Calculated properties

At the HSE06@PBE level, a neutral vacant F site (Va_F) in fluorite-type SrF2 (24-atom supercell) shows a theoretical max. energy gap near EF of 6.862 eV, a theoretical HOMO-LUMO gap of 1.144 eV, a total magnetic moment per cell of 1 Bohr magnetons and a largest atomic spin magnetic moment of 0.029 Bohr magnetons. According to HSE06@PBE, the (110) surface of HfSiO4 (F-43m) (11.7 Å film) has a theoretical smallest direct gap of 2.547 eV. In the lab, bulk PbF2 (cubic, Fm-3m) shows a band gap of 5.0 eV. According to HSE06@PBE, a (1 1 1)-oriented beta-PbF2 surface (slab thickness = 3.5 Å) has a theoretical VBM–CBM gap of 5.02 eV. At the PBE level, substitutional Sb on the Pb site (Sb_Pb) in a sheet of PbBr2 (Sb doping level: 6.25%) shows an E_vac − E_VBM of 4.50 eV. At the revTPSS level, PtNi3Si4 (R3) shows a DOS within ~0.4 eV of EF of 0.381 states/eV per atom. According to PBE+D3(BJ), a neutral S vacancy (site 4 of 5) in Mo4S5Se3 (P3m1) (36-atom cell, from the pure elements) has a defect formation energy of 3.35 eV. According to PBEsol, a (0 1 0)-oriented Cu3AgCo surface (Imm2, no. 44) (slab thickness = 7.2 Å) has a DOS within ~0.2 eV of EF of 0.906 states/eV per atom, a spin polarization around the Fermi energy of -67.32 % and a largest atomic spin magnetic moment of 1.779 Bohr magnetons. According to r2SCAN, a (0 0 1)-oriented scheelite-type WSrO4 surface (slab thickness = 5.9 Å) has an E_vac − E_VBM of 7.38 eV. According to PBEsol, a (11-20)-oriented ferroelectric NbLiO3 surface (R3c, no. 161) (slab thickness = 10.4 Å) (remark: doubtful: it includes the strain energy of another functional's geometry) has a γ_surf of 1.12 J/m2. At the rVV10 level, a sheet of GeGa2Te4 (R3m) (2 layers) (remark: doubtful) shows a work function Φ of 4.94 eV. As measured, Zr2Si (I4/mcm) has a formation enthalpy of -49.8 kcal/mol (298 K). According to AM05, Zr2Si (I4/mcm) (remark: doubtful: it includes the strain energy of another functional's geometry) has a ΔHf of -0.88 eV/atom. According to MACE-MPA-0 (machine-learned potential), PdPtGe2 (Pmc21) has a V/N of 16.6 Å³/atom. At the PBE level, PbZrSrBaO6 (F-43m, no. 216) (remark: doubtful: it includes the strain energy of another functional's geometry) shows an energy of mixing ΔE_mix (reference states: Ba2ZrPbO6 and Sr2ZrPbO6, both in space group Fm-3m) of 2.268 meV atom⁻¹. Measurements on AlSb (F-43m) find a formation enthalpy of -50.2 kJ/mol (zincblende, 300 K). At the r2SCAN level, AlSb shows a ΔHf of -0.26 eV/atom. At the PBE+D3(BJ) level, a freestanding sheet of Fe2SeTe (P4/nmm, no. 129) (number of layers: 2) shows a net magnetic moment μ of 0.94 μB per atom. According to PBE, Co2Nb (Fd-3m, no. 227) has a DOS within ~0.4 eV of EF of 1.498 states/eV per atom. At the PBE level, VTa2C3 (I4/mmm, no. 139) shows a lattice parameter a of 3.108 Å and a unit-cell edge length c of 13.23 Å. At the SevenNet-0 (machine-learned potential) level, CsTlTiF6 (P3m1) shows a ΔHf of -3.01 eV/atom. According to r2SCAN, Si substituting for Ga in In3GaAs4 (R3m) (1 in 4) (remark: doubtful) has a ΔE_sub of 1.42 eV. According to PBEsol, a (110)-oriented film of AlCo (~10 Å thick, outermost Al replaced by Hf) has a DOS within ~0.2 eV of EF of 0.808 states/eV per atom. At the HSE06@PBE level, a (0 1 0)-oriented HfGeO4 surface (Cmmm, no. 65) (slab thickness = 10.0 Å) shows a theoretical smallest direct gap of 2.595 eV. At the PBEsol level, Ni substituting for Pd in Co2Pd (I4/mmm) (20% Ni) shows a DOS within ~0.4 eV of EF of 1.043 states/eV per atom, a spin polarization around the Fermi energy of -65.52 %, a total magnetic moment per cell of 19.79 Bohr magnetons and a largest atomic spin magnetic moment of 1.824 Bohr magnetons. At the SevenNet-0 (machine-learned potential) level, a (1 1 0)-oriented B1 PbTe surface (slab thickness = 11.4 Å) shows a γ_surf of 0.26 J/m2. According to r²SCAN+D3(BJ), BiAgPCl (R3m, no. 160) has a V/N of 23.4 Å³/atom. At the PBEsol level, the (110) surface of Li4BaP2 (I41/amd) (8.2 Å film) shows an avg. NN distance rNN of 2.439 Å, a slab thickness between the outermost nuclei of 6.598 Å and a shortest interatomic distance of 2.261 Å. In the lab, GaTe (C2/m) shows a volume of 29.94 Å³/atom (diffraction). At the PBE+D3(BJ) level, GaTe (R3m, no. 160) shows a V/N of 29.8 Å³/atom. According to PBEsol, Si2GeN4 (Imma, no. 74) (remark: doubtful: it includes the strain energy of another functional's geometry) has an energy of mixing ΔE_mix (reference states: Ge3N4 and Si3N4, both in space group Fd-3m) of 66.00 meV atom⁻¹. According to AM05, SnCd2SiO6 (R3, no. 146) (remark: doubtful) has a directionally averaged hole effective mass (harmonic mean) of 1.853 m_e. According to HSE06, Cu4SO (P-43m, no. 215) has a theoretical VBM–CBM gap of 2.59 eV. According to r2SCAN, a (11-20)-oriented HfSiC2 surface (R3m, no. 160) (slab thickness = 9.9 Å) has an avg. NN distance rNN of 1.927 Å, a slab thickness between the outermost nuclei of 8.584 Å and a shortest interatomic distance of 1.807 Å. Experimentally, AlN (Fm-3m) has a = 4.045 Å (rock-salt (B1), X-ray powder diffraction). Experimentally, AlN (phase not stated) has a density of 3.26 g/cm³ (298 K, hexagonal). According to PBEsol, rock-salt AlN has a lattice parameter a of 4.045 Å, a mass per unit volume of 4.114 g/cc, an avg. NN distance rNN of 2.022 Å and a shortest interatomic distance of 2.022 Å. At the SevenNet-l3i5 (machine-learned potential) level, substitutional Ga on the Si site (Ga_Si) in wurtzite SiC (1/18 substitution) shows a ΔE_sub of 1.50 eV.